Calculated properties

Within HSE06+D3(BJ), In2Ga4Te3S3 [Cm] (under +6.75% shear between [010] and [001]) is found to have a calculated energy gap of 1.84 eV.
Within DFT-HSE06, LaLuAl2O6 [P-3m1] (at 20 GPa) is found to have an average volume per atom of 11.3 Å3/atom.
Within r²SCAN+D3(BJ)-ATM, C24H16S2 [P21/c] (at 0.5 GPa) is found to have an average volume per atom of 9.3 Å3/atom. Experiment gives C24H16S2 (P21/c) at ambient pressure a volume of 10.14 Å³/atom (293 K, diffraction).
Ba3Lu2Se6 [I4/mmm] was studied in DFT-r2SCAN, where its conduction-band effective mass equals 0.84 mₑ.
NbV7B8 [C2] (+3% biaxial strain in the (001) plane) was studied in DFT-r2SCAN, where its N(E) within ~0.4 eV of EF equals 0.370 states/eV per atom, its strain energy per atom equals 34.57 meV atom⁻¹ and its mean in-plane normal stress in the tension-positive convention equals 18.46 GPa.
V2MoGe2 [P4/mbm] (ε_biax = +2% in the (110) plane, all other strains zero) was studied in vdW-DF3-opt1, where its N(E) within ~0.2 eV of EF equals 0.959 states/eV per atom.
La4RuAg3 [Pmm2] was studied in TM (remark: doubtful: it includes the strain energy of another functional's geometry), where its formation energy per atom equals -0.15 eV per atom.
PbSn2ZnTe4 [P4mm] (at 4 GPa) was studied in DFT-r2SCAN, where its N(E) within ~0.2 eV of EF equals 0.187 states/eV per atom.
Within DFT-r2SCAN, L10 PdAu is found to have a calculated energy gap of 0.00 eV.
ZrSi [Cmmm] (on the lattice of TiSi) was studied in LDA (VWN), where its N(E) within ~0.2 eV of EF equals 0.335 states/eV per atom and its ⟨vF⟩ equals 7.583 10⁵ m/s.
Ba2PbGeO6 [P4/mmm] was studied in DFT-HSE06, where its calculated energy gap equals 0.00 eV.
C10H12O8 [P-1] (at 4 GPa) was studied in PET-OMAD-S+D3(BJ) (machine-learned potential), where its average volume per atom equals 7.9 Å3/atom. Experiment gives C10H12O8 (P-1) at ambient pressure a volume of 9.75 Å³/atom (110 K, diffraction).
Within MACE-MPA-0 (machine-learned potential), Fe5In [Cmmm] is found to have an incompressibility of 151 GPa.
C8H7BrO2 [P-1] (at 4 GPa) was studied in HSE06+D3(BJ) (remark: doubtful: the cell isn't fully relaxed), where its calculated energy gap equals 3.08 eV.
Within DFT-PBEsol, Pt4Cu3 [I4/mmm] (cell parameters taken from Au4Cu3) is found to have a C33 of 155.0 GPa, a C44 of 84.21 GPa, a Poisson's ratio from the Hill-averaged bulk and shear moduli of 0.397, a longitudinal wave velocity of the polycrystalline aggregate of 3.442 km/s, a polycrystalline shear wave velocity of 1.422 km/s and a Debye temperature from elastic wave velocities of 196.0 K.
CsRb2CdF5 [Immm] (ε_biax = -2.25% in the (100) plane, all other strains zero) was studied in GLLB-SC, where its conduction-band effective mass equals 0.70 mₑ.
W6PtRh [P4/mmm] was studied in DFT (LDA), where its N(E) within ~0.2 eV of EF equals 0.909 states/eV per atom.
Within DFT-PBEsol, Pb4GeS5 [I4] (-0.8% biaxial strain in the (001) plane) is found to have a calculated energy gap of 0.45 eV.
AgAlSe2 [P-4m2] (-1.5% biaxial strain in the (001) plane) was studied in DFT-PBEsol, where its photon energy at which the absorption coefficient reaches 10 μm⁻¹ equals 2.671 eV, its 589 nm reflectivity equals 25.86 %, its RI at 589 nm equals 3.030, its 589 nm extinction coefficient equals 0.329, its RI at 193 nm equals 2.142 and its 193 nm extinction coefficient equals 2.128. As measured, unstrained AgAlSe2 (chalcopyrite, I-42d) has a refractive index of 2.47.
Within DFT-r2SCAN, SrCa4MgS6 [C2/m] (remark: doubtful) is found to have a conduction-band effective mass of 0.44 mₑ.
LiHoO2 [R-3m] was studied in PBEsol+SOC, where its net magnetization equals 0.97 μB per atom.
AlMo5 [Cmmm] was studied in r²SCAN+SOC, where its N(E) within ~0.2 eV of EF equals 0.783 states/eV per atom.
LaNiO2 [R-3m] was studied in DFT-HSE06 (remark: doubtful: the run may have ended in a false, metastable or unconverged electronic or spin state), where its calculated energy gap equals 0.00 eV.
BaSr2Ti3O9 [P-3m1] was studied in DFT-r2SCAN, where its formation energy per atom equals -3.48 eV per atom.
AgBiSiSe4 [P1] was studied in PET-OMAD-S (machine-learned potential), where its formation energy per atom equals -0.26 eV per atom.
YBiCu2Te4 [P2/m] was studied in AM05, where its formation energy per atom equals -0.46 eV per atom.
TiCl2 [Fmm2] ((010) plane strained biaxially by -0.5%) was studied in PET-OMat-S+D3(BJ) (machine-learned potential), where its strain energy per atom equals 0.459 meV atom⁻¹ and its mean in-plane normal stress in the tension-positive convention equals -0.780 GPa.
Within AM05, CoNi7 [Fm-3m] ((001) plane strained biaxially by -1.5%) is found to have a net magnetization of 0.75 μB per atom.
Within r²SCAN+rVV10, Hf4TiTa [Amm2] (remark: doubtful: it includes the strain energy of another functional's geometry) is found to have a formation energy per atom of 0.18 eV per atom.
Within DFT-PBEsol, Sc4As2Se3 [C2/m] ([010] axis strained uniaxially by +3%) is found to have an average volume per atom of 22.4 Å3/atom.
Within DFT-r2SCAN, V2NiRh [Cmcm] ([100] axis strained uniaxially by +3%) is found to have a unit cell dimension a of 6.011 Å, a unit-cell edge length b of 6.380 Å, a c of 5.304 Å, a mass density of 8.604 g/cm3, a mean distance to the closest neighbouring atom of 2.495 Å and a shortest V nearest-neighbour distance of 2.410 Å.
beta-CuCNS [R3m] (-1% biaxial strain in the (10-10) plane) was studied in WC, where its strain energy per atom equals 1.410 meV atom⁻¹ and its mean in-plane normal stress in the tension-positive convention equals -1.330 GPa.